tetragonal LiInO2 [#123], initially P4/mmm; DFT-r2SCAN; cell volume per atom: 10 A^3/atom
delafossite CuInO2 [R-3m], +1.6% biaxial strain in the (11-20) plane; PBEsol+D3; cell volume per atom: 14 A^3/atom; vs experiment: unstrained CuInO2 (R-3m): volume = 13.60 Å³/atom (diffraction)
CuO [P42/mmc]; DFT-PBEsol; cell volume per atom: 11 A^3/atom; vs experiment: CuO (C2/c): volume = 10.13 Å³/atom (diffraction)
TaWS2Se2 [P-6m2]; PBE+D3(BJ); cell volume per atom: 19 A^3/atom